We ran r2SCAN on tetragonal lithium peroxide (P42/mnm) (+1.6% uniaxial strain along [100], other dimensions held) and found that its computed E_g (direct) is 4.230 eV. Measurements on unstrained LiO (P63/mmc) find an optical gap of 3.0 eV (powder, 295 K, UV/Vis diffuse reflectance).
We ran SevenNet-l3i5 (machine-learned potential) on orthorhombic Al3Ni2 (Cmmm) and found that its ΔE_f is -0.6 eV/atom. In experiments on Al3Ni2 (P-3m1), the formation enthalpy is -67.5 kcal/mol (298 K).
We ran PBEsol on monoclinic magnesium hexafluorotitanate (C2/m) (remark: without LO-TO splitting) and found that its highest-frequency Γ mode without LO–TO splitting is 665 cm⁻¹.
When monoclinic PbSnSTe (C2/m) is calculated with r2SCAN, the mean atomic volume is 29 A^3/atom.